First-principles data

Formula & Symmetry & System & Method & Remark & Result & experiment \\
\hline
rock-salt LaTe & Fm-3m & Cl substituting for Te, 1 in 16 & AM05 & doubtful: it includes the strain energy of another functional's geometry & energy of substitution 0.00 eV & - \\
(001)-oriented delta′-Ti$_2$N surface & #141 & 8.8 Å thin film & optB86b-vdW & - & WF 3.76 eV & - \\
HfZrVTiO8 & Cmm2 & - & PBE & - & mean V–neighbor distance (6 nearest neighbors) 2.002 angstrom & - \\
AgBiS & #62 & - & PBE & - & V/N 29.2 Å^3/atom & - \\
rock-salt LaAs & - & La-site Sr (Sr$_{La}$), substituted fraction x = 1/27 & PBEsol & - & lattice constant a 6.116 angstrom; average bond length at the dopant site (6 nearest neighbors) 3.122 angstrom; change in cell volume per atom 0.267 % & - \\
(010)-oriented Si$_3$CSn$_2$ surface & #44 & 11.8 Å thin film & rSCAN & doubtful: it includes the strain energy of another functional's geometry & specific surface energy 1.22 J/m^2 & - \\
(100)-oriented Hf$_2$CSi surface & #31 & 6.4 Å thin film & PET-MAD-S 1.6 (machine-learned potential) & - & specific surface energy 2.52 J/m^2 & - \\
NiPt & #166 & - & PBE & - & density of states within about 0.2 eV of the Fermi energy 1.480 states/eV per atom; average Fermi velocity 3.245 10⁵ m/s; spin polarization near the Fermi level -66.67 %; maximum atom-resolved spin moment 0.794 μB & Ni0.5Pt0.5 (alloy, Fm-3m): ordered moment 0.28 μB (for Ni, magnetic diffuse neutron scattering) \\
(100)-oriented TaNi$_3$ surface & #59 & 6.4 Å thin film & PBE & - & mean nearest-neighbour (NN) spacing 2.508 angstrom; vertical distance between the film's topmost and bottommost nuclei 4.240 angstrom; shortest interatomic distance 2.453 angstrom & - \\
(110)-oriented alpha-SnS surface & #62 & 7.6 Å thin film & PBE0@PBE & - & computed energy band gap 2.26 eV & bulk SnS (orthorhombic, Pnma): band gap 1.08 eV \\
GeAsSe & #52 & 2D form, 2-layer stack & revPBE+D3(BJ) & - & ionization potential (IP) 5.53 eV & - \\
AgCuI$_2$ & #156 & - & HSE06 & - & computed widest band gap in the vicinity of the Fermi level 2.537 eV; computed gap between the highest occupied and lowest unoccupied levels 2.537 eV & - \\
(10-10)-oriented 2H-Si$_{0.5}$Ge$_{0.5}$ surface & - & 6.8 Å thick hydrogen-passivated film & optB88-vdW & - & ionization potential (IP) 4.84 eV & - \\
(010)-oriented NbW surface & #65 & 9.1 Å thin film & PET-MAD-S 1.6 (machine-learned potential) & - & specific surface energy 2.81 J/m^2 & - \\
alpha-quartz SiO2 & P3221 & (0001) surface, 10.9 Å film & HSE06@PBE & - & computed smallest valence-to-conduction band gap at the same k-point 5.755 eV & bulk SiO2 (P42/mnm): optical gap 8.75 eV (single crystal, 290 K, optical absorption threshold) \\
HgSe & - & (110) slab, ca. 9 Å thick, outermost selenium exchanged for tellurium & HSE06 & - & EA 4.05 eV & - \\
NbWS2Se2 & Cm & - & PBE+D3(BJ) & - & density of states within about 0.2 eV of the Fermi energy 0.511 states/eV per atom & - \\
NiAg2Cu3 & C2/m & - & PET-OMat-S (machine-learned potential) & without LO-TO splitting & ω$_{max}$(Γ) 230 cm⁻¹ & - \\
MnZn & Pm-3m & - & r2SCAN & - & density of states within about 0.4 eV of the Fermi energy 0.554 states/eV per atom; spin polarization near the Fermi level -27.08 %; maximum atom-resolved spin moment 3.270 μB & Mn0.50Zn0.50 (alloy, β1, CsCl type, Pm-3m): ordered moment 3.4 μB (for Mn, canted, total Mn moment, neutron diffraction) \\
HfZr$_2$TiSi$_4$ & #6 & Zr-site Ta (Ta$_{Zr}$) (site 1 of 2), with 25% tantalum & r2SCAN & - & lattice constant a 5.181 angstrom; lattice parameter b 3.737 angstrom; unit-cell edge length c 6.788 angstrom; average bond length at the dopant site (7 nearest neighbors) 2.707 angstrom; change in cell volume per atom -2.221 % & - \\
TiGeSi & F222 & (110) surface, 4.2 Å film & PBE & doubtful: it includes the strain energy of another functional's geometry & specific surface energy 1.74 J/m^2 & - \\
(001)-oriented Ti$_2$Pd$_3$ surface & #63 & 6.8 Å thin film & EAM (force field) & doubtful: the cell's symmetry or starting geometry may have kept it from a lower structure & specific surface energy 1.54 J/m^2 & - \\
CuHg3S4 & Pmm2 & Ga substituting for Hg (site 2 of 2), 16.7% Ga & r2SCAN & doubtful: the average over energy may be far from the value at the Fermi level itself, and can even change the other way & density of states within about 0.4 eV of the Fermi energy 0.243 states/eV per atom & - \\
CoPdNi & P3m1 & - & PET-OMat-S (machine-learned potential) & - & ΔH$_f$ 0.07 eV atom⁻¹ & - \\